Ru (at 2.5 gigapascals) was studied in DFT (LDA), where its V/N equals 13.1 Å³ per atom. Measurements on Ru (P63/mmc) at ambient pressure find a volume of 13.57 Å³/atom (diffraction).
L11 CuNi (at 1.5 gigapascals) was studied in AM05, where its V/N equals 10.7 Å³ per atom.
Within MACE-MPA-0 (machine-learned potential), orthorhombic TaScBa2O6 (space group Pmm2) is found to have a V/N of 14.5 Å³ per atom.
orthorhombic Zn3Mg2O5 (space group Imm2) (under biaxial strain of +3.6% in the (010) plane) was studied in rigid-ion Morse (force field), where its V/N equals 12.3 Å³ per atom.
hexagonal NbTaC2 (space group P-6) (at 2.5 gigapascals) was studied in PET-OMat-S (machine-learned potential), where its V/N equals 12.2 Å³ per atom.
orthorhombic Sn3HfO8 (space group Pmmm) (at 4.5 gigapascals) was studied in DFT-PBEsol, where its V/N equals 10.7 Å³ per atom.
Bi2Zn (space group I4/mmm) was studied in r2SCAN+rVV10, where its V/N equals 26.8 Å³ per atom.
orthorhombic Ga3InP3Sb (space group Pmm2) was studied in PET-OMat-S (machine-learned potential), where its V/N equals 24.1 Å³ per atom.
hexagonal Ru7B3 (space group P6_3mc) (under biaxial strain of +1% in the (10-10) plane) was studied in PET-MAD-S 1.6 (machine-learned potential), where its V/N equals 11.5 Å³ per atom. In experiments on unstrained Ru7B3 (P63mc), the volume is 11.37 Å³/atom (diffraction).
Within DFT-PBEsol, tetragonal GaMnCu2Se4 (space group I-4) (+0.5% uniaxial deformation along [001]) is found to have a V/N of 21.3 Å³ per atom.
orthorhombic Ni4Pd4CoFe3 (space group Pmm2) was studied in EAM (force field), where its V/N equals 12.6 Å³ per atom.
Within DFT-PBEsol, rhombohedral BiAgO3 (space group R-3) (under biaxial strain of -2.4% in the (0001) plane) is found to have a V/N of 14.3 Å³ per atom. Measurements on unstrained BiAgO3 (R-3) find a volume of 14.81 Å³/atom (diffraction).
ScPb2NbO6 (space group Amm2) was studied in DFT-r2SCAN, where its V/N equals 14.0 Å³ per atom.
Cu2RhPt (space group P3m1) was studied in DFT-PBEsol, where its V/N equals 13.2 Å³ per atom.
Within DFT-PBEsol, monoclinic SbS2 (space group C2/c) is found to have a V/N of 23.2 Å³ per atom.
trigonal GeSi2 (space group P3m1) was studied in DFT-PBEsol, where its V/N equals 21.0 Å³ per atom.